Within r2SCAN, Ta6AlC4 [Cmcm, no. 63] is found to have a computed band gap of 0.00 eV.
AuPb4 [Ccce, no. 68] was studied in r2SCAN, where its crystallographic density Dx equals 11.69 g cm⁻³, its ΔE vs. competing phases equals 9 meV/atom, its energy of cohesion equals 2.99 eV/atom and its total density of states (TDOS) at EF equals 0.47 per eV per atom.
PbLa2Te4(1 0 0) surface [I-42d, no. 122] was studied in r2SCAN+rVV10, where its ionization potential equals 4.87 eV.
Within r2SCAN, InNb3O9 [P2_1, no. 4] is found to have a ΔHf of -2.66 eV/atom.
Within r2SCAN, Ru6Al5As [Immm, no. 71] is found to have a net magnetization of 0.00 μB/atom.
Ti5Si [R32, no. 155] was studied in r2SCAN, where its net magnetization equals 0.00 μB/atom.
Within r2SCAN, Sc5HfN5 [C2/m, no. 12] is found to have a volume per atom of 12.5 Å³ per atom.
Within HSE06, MgFe2PdO6 [R3, no. 146] is found to have a computed band gap of 2.36 eV.
CaGe [Cmcm, no. 63] was studied in r2SCAN, where its computed band gap equals 0.00 eV.
Within r2SCAN+rVV10, Sb2P3Te9 [P2_1/c, no. 14] is found to have a shear modulus of 12 GPa and a Young's modulus (Y) of 29 GPa.
Within r2SCAN+D4, α-hydrogen iodate (remark: with a line 91% as strong at 693 cm⁻¹) is found to have a position of the strongest Raman peak of 769 cm⁻¹.
LuAgTe2 [P3m1, no. 156] (temperature: 300) was studied in Boltzmann equation in PET-MAD, on a structure that the potential relaxed and DFT didn't, where its wave-like tunneling fraction of κL at 300 K from the Boltzmann transport equation with a machine learning potential equals 16.65 %, its τ_4ph⁻¹/τ_tot⁻¹ for heat-carrying phonons at T = 300 K (machine-learned potential, Boltzmann equation) equals 23.7 %, its phonon mean free path at 50% cumulative lattice thermal conductivity at 300 K (BTE, machine-learning potential) equals 13.0 nm, its κ_lat (a axis, 300 K, MLIP-BTE) equals 0.76 W/(m·K), its κ_lat along the b axis at 300 K from the phonon Boltzmann equation with a machine-learned potential equals 0.76 W/(m·K) and its c-axis lattice thermal conductivity at 300 K from the Boltzmann transport equation with a machine-learned potential equals 0.47 W/(m·K).
TlBa2FeO5(0 1 0) surface [C2/c, no. 15] was studied in r2SCAN+U, where its surface energy equals 0.86 J m-2.
Within PBE0, lead zirconate titanate 50/50 (Pb2ZrTiO6) [P4mm, no. 99] (remark: without LO-TO splitting) is found to have a highest phonon wavenumber at q = 0 (without LO–TO splitting) of 788 cm⁻¹.
Within r2SCAN, Gd2ZrO5 [C2/c] is found to have a bulk modulus K of 156 GPa.
The (110) surface of Sr2Ga2S5 [Pbca] was studied in r2SCAN, where its surface energy equals 0.59 J m-2.
LiScS2 [R-3m] was studied in r2SCAN, where its r2SCAN-BTE κl ∥ a at 300 K equals 6.82 W/(m·K), its component of the lattice thermal conductivity tensor along b at 300 K (DFT-r2SCAN, BTE) equals 6.82 W/(m·K), its c-axis lattice thermal conductivity at 300 K from the Boltzmann transport equation with r2SCAN equals 2.42 W/(m·K), its Λ50 at 300 K (phonon BTE, r2SCAN) equals 14.4 nm, its isotopically pure average lattice thermal conductivity at 300 K (r2SCAN, BTE) equals 5.38 W/(m·K) and its four-phonon scattering rate of heat-carrying phonons normalized to their total rate at 300 K (Boltzmann equation, r2SCAN functional) equals 18.2 %.
YTa3N6 [P2_1/m, no. 11] was studied in r2SCAN, where its volume per atom equals 11.3 Å³ per atom.
Within r2SCAN, Y3Mg2Os [Cmmm, no. 65] is found to have a bulk modulus K of 57 GPa.
Within the bands' velocities (r2SCAN, with PBEsol's spin-orbit correction), AgSn4Se5 [I4/m, no. 87] is found to have a plasma energy ħω_p (r2SCAN) of 3.21 eV.
DyCu4In [F-43m] was studied in r2SCAN, where its crystallographic density Dx equals 9.59 g cm⁻³, its ΔE vs. competing phases equals -35 meV/atom and its total density of states (TDOS) at EF equals 0.04 per eV per atom.
MgHfIr2 [Fm-3m] was studied in r2SCAN, where its volume per atom equals 16.0 Å³ per atom.
NaLiSe [Pnma] was studied in r2SCAN+rVV10, where its ΔHf equals -1.36 eV/atom.
SrZn2O3 [Cmc2_1, no. 36] was studied in MPB, on r2SCAN with the gap of HSE06, where its lower wavelength bound of a waveguide's anomalous-dispersion regime equals 781 nm.
YScSe3 [Cmcm, no. 63] was studied in r2SCAN, where its shear modulus equals 31 GPa and its Young's modulus (Y) equals 82 GPa.
Within HSE06, Dy2Te4O11 [C2/c, no. 15] (remark: 4f levels left out) is found to have a computed band gap of 4.72 eV.
Within HSE06 with independent particles, at long wavelengths, ferric orthophosphate (FePO4) [Cmcm, no. 63] (wavelength: 209) is found to have a HSE06 independent-particle refractive index in the long-wavelength limit of 1.86 and a static-limit birefringence Δn(0) at the HSE06 independent-particle level of 0.140. In experiments on FePO4 (phase not stated), the refractive index is 1.75 (at 589 nm, middle principal value).
Within r2SCAN, HfNiGa [P-62m, no. 189] is found to have a volume per atom of 15.2 Å³ per atom.
La3ZnSi2 [Cmcm, no. 63] (element: Zn) was studied in r2SCAN+rVV10, harmonic, where its lowest optical phonon frequency ω_opt(Γ) in r2SCAN (< 0 if imaginary) equals 56 cm⁻¹, its max. phonon frequency at q = 0 (r2SCAN, without NAC) equals 345 cm⁻¹, its r2SCAN frequency of the softest cell-doubling mode (imaginary shown as negative) equals 30 cm⁻¹, its max. imag. phonon freq. (r2SCAN, listed as negative, 0 if none) equals 0 cm⁻¹, its highest phonon frequency calculated with r2SCAN equals 345 cm⁻¹ and its mode-averaged phonon frequency ω_avg from the r2SCAN meta-GGA equals 149 cm⁻¹.
rock-salt strontium monoxide (temperature: 300) was studied in Boltzmann equation in r2SCAN, where its directionally averaged lattice thermal conductivity κL at 300 K from the r2SCAN phonon BTE equals 13.35 W/(m·K), its lattice thermal conductivity along the least conductive direction at 300 K (BTE, r2SCAN) equals 13.35 W/(m·K), its κph anisotropy ratio (max/min, 300 K, r2SCAN-BTE) equals 1.00, its mean relative phonon linewidth at 300 K (r2SCAN) equals 2.9 % and its off-diagonal share of the lattice thermal conductivity at 300 K from r2SCAN Boltzmann transport equals 0.83 %. Measurements on it find a thermal conductivity of 10 W/(m K) (300 K).
Within r2SCAN, ScPd(2 1 1) surface [Pm-3m, no. 221] is found to have an electron work function of 3.36 eV.
Hf3O [R-3c, no. 167] was studied in PBEsol, where its crystallographic density Dx equals 13.66 g cm⁻³, its ΔE vs. competing phases equals -10 meV/atom and its total density of states (TDOS) at EF equals 0.28 per eV per atom.